DFT results

compound	space group	case	functional	remark	result	measured
orthorhombic MgSiN2	-	-	GGA-PBE	-	atomic volume 10.8 Å^3/atom	-
SnSb2O6	R3	R3 ordered phase, 35% dissimilar pairs	GGA-PBEsol	-	atomic volume 16.0 Å^3/atom	-
SnMgO2	-	atomically thin sheet, +3% uniaxial strain along the shortest lattice vector, other dimensions fixed	GGA-PBE	-	mean distance to the closest neighbouring atom 2.080 angstrom; separation of the outermost nuclei along the surface normal 1.420 angstrom; minimum first-shell distance around Sn 2.268 angstrom; longest Sn bond length in the first coordination shell 2.282 angstrom	-
LuYO3	P3m1	biaxial ε∥ = +1%, (0001) plane	GGA-PBEsol	-	a 3.619 angstrom; c 5.653 angstrom; calculated density 8.077 g/cc; mean distance to the closest neighbouring atom 2.234 angstrom; minimum first-shell distance around Lu 2.149 angstrom; lattice strain perpendicular to the (0001) planes -1.107 %	-
HfSiO4	F-43m	-	HSE	-	theoretical energy gap 6.36 eV	HfSiO4 (amorphous): band gap = 6.0 eV
MgCd2ZnTe4	Cm	shear strain of +1.5% between the [100] and [010] directions	PBE+D3(BJ)	-	theoretical minimum direct band gap 1.092 eV	-
Ge2BiSbTe5	R3m	-	PBE0	doubtful: the step to a band edge, which was taken from another method's bands, may not hold here	theoretical energy gap 0.86 eV	-
BiSbSe3	-	atomically thin sheet	SCAN	-	electron affinity χ 4.88 eV	-
defect chalcopyrite ZnAl2Se4	-	-3% axial strain along [001] at fixed cross-section	PET-OMat-S (machine-learned potential)	-	total energy per atom referenced to zero strain 4.412 meV per atom; uniaxial stress (tension positive) -1.913 GPa	-
SnGe3	Cm	-	GFN1-xTB (tight binding)	-	atomic volume 26.2 Å^3/atom	-
ZrTi4N5	R-3m	+2% uniaxial strain along [0001]	GGA-PBEsol	-	avg. transverse strain εT -0.555 %	-
Ru3Ge	Pm-3m	-	LDA	-	density of states within about 0.2 eV of the Fermi energy 1.719 states/eV per atom; mean carrier speed at the Fermi energy 2.575 10⁵ m/s	-
SiSCl2	C2/m	-	vdW-DF	-	density of states within about 0.2 eV of the Fermi energy 0.256 states/eV per atom	-
CsAlO2	Fd-3m	-	GLLB-SC	doubtful	direction-averaged hole mass mh (harmonic mean) 1.929 m₀	-
Ti3C2Si	P63/mmc	+2.4% biaxial strain in the (0001) plane	r²SCAN	-	density of states within about 0.4 eV of the Fermi energy 0.300 states/eV per atom	-
KBe2BO3F2	R32	external pressure of 15 GPa	GGA-PBEsol	-	theoretical energy gap 7.99 eV	KBe2BO3F2 (R32) at ambient pressure: optical gap = 9.7 eV (7 K, lowest)